Calculations on In4Te2SeS (P3m1, trigonal) (strained +6.75% in shear between [0001] and [1-100]) with B3LYP (remark: doubtful: the step to a band edge, which was taken from another method's bands, may not hold here) yield a theoretical smallest direct gap of 0.982 eV.

With PBEsol, we obtain for Ga2AlN3 (Immm, orthorhombic) (uniaxially strained by -2% along [100]) a lattice constant a of 2.888 Å, a lattice constant b of 4.209 Å, a lattice constant c of 8.828 Å, a density of 6.451 g/cm³, a mean distance to the nearest neighbour of 2.045 Å and a shortest distance from N to its first shell of neighbours of 2.026 Å.

With PBE, we obtain for HfNbTi2O8 (Pmmm, orthorhombic) ((100)-plane biaxial strain: +2%, cell clamped out of plane) a net magnetic moment of 0.03 μB/atom.

Calculations on TaTiC2 (R-3m) (+1.2% uniaxial strain along [1-100]) with PET-OMAD-S (machine-learned potential) yield a volume of 10.5 Å³/atom.

With SCAN, we obtain for SrCaHf2O6 (Fm-3m, cubic) a mean electron effective mass of 0.49 m_e.

Calculations on MnRhNiPb (F-43m, cubic) with PBEsol yield a volume of 14.9 Å³/atom.

With PET-OMAD-S (machine-learned potential), we obtain for In5Ga3O12 (P1) (+1% biaxial strain in the (001) plane) a volume of 11.2 Å³/atom.

Calculations on GeSiO4 (P-3m1, trigonal) (under 2 GPa) with PBE yield a change in volume of -1.536 %.

With LDA, we obtain for SnGeSb4Te8 (Cm, monoclinic) (remark: doubtful: it includes the strain energy of another functional's geometry) a formation energy of 0.00 eV/atom.

Calculations on Sc4YInN6 (Pm, monoclinic) with MACE-MPA-0 (machine-learned potential) yield a shear modulus (Hill average) of 128.6 GPa, a Young's modulus (Hill average) of 310.5 GPa, a Poisson's ratio (Hill average) of 0.207, a longitudinal speed of sound in a polycrystal of 8.128 km/s, a transverse speed of sound in a polycrystal of 4.939 km/s and an elastic Debye temperature of 704.3 K.

Calculations on La-123 (La-123) with LDA+U yield a density of states within about 0.4 eV of the Fermi level of 0.399 states/eV per atom.

With GFN1-xTB (tight binding), we obtain for Nb3SnS8 (R3m) (remark: doubtful: it relaxed to a cell whose proportions differ from the given one's by over 8%) a lowest optical phonon at the zone centre (negative if imaginary) of 77.22 cm⁻¹.

Calculations on WGeSi (Cm) (+0.8% uniaxial strain along [001]) with PBEsol yield a volume of 14.2 Å³/atom.

With AM05, we obtain for Li2RhInO4 (P-3m1) a volume of 12.7 Å³/atom.

Calculations on SnReS2Se2 (Cm, monoclinic) with MACE-MPA-0 (machine-learned potential) (remark: doubtful: it includes the strain energy of another functional's geometry) yield a formation energy of -0.19 eV/atom.

Calculations on lutetium (Lu) (P6_3/mmc, hexagonal) with WC (remark: without LO-TO splitting) yield a highest zone-center phonon frequency of 130 cm-1.

With CHGNet 0.3.0+D3(BJ) (machine-learned potential), we obtain for a free-standing 2D crystal of gallium(II) sulfide (GaS) (remark: without LO-TO splitting) a highest zone-center phonon frequency of 267 cm-1.

Calculations on potassium hexafluoroantimonate (KSbF6) (P4_2/mcm, tetragonal) (under 10 GPa) with WC yield a volume of 13.7 Å³/atom.

Calculations on Hf7Nb2 (P-6m2, hexagonal) with r2SCAN yield a density of states within about 0.2 eV of the Fermi level of 0.955 states/eV per atom.

Calculations on TlSe-type TlInS2 (I4/mcm) (+4.5% shear strain between [001] and [100]) with r2SCAN (remark: without LO-TO splitting) yield a highest zone-center phonon frequency of 337 cm-1.

With LDA, we obtain for hafnium silicate (HfSiO4) (I-4m2, tetragonal) ((001)-plane biaxial strain: -1.5%) (remark: without LO-TO splitting) a highest zone-center phonon frequency of 853 cm-1. Experiment gives unstrained HfSiO4 (I41/amd) a highest zone-centre phonon of 1022 cm⁻¹ (powder, Raman spectroscopy).

Calculations on a free-standing 2D crystal of Sn4S2SeTe (using the Ge4S2SeTe cell parameters) with PBEsol (remark: doubtful) yield an ionization energy of 4.22 eV.

With r2SCAN, we obtain for ZrNbN2 (P-3m1, trigonal) a density of 7.743 g/cm³, a mean distance to the nearest neighbour of 2.240 Å, a lattice constant a of 3.188 Å and a lattice constant c of 15.50 Å.

With PBE, we obtain for sodium indate (NaInO2) (R-3m, rhombohedral) ((0001)-plane biaxial strain: +1.6%) a volume of 13.2 Å³/atom.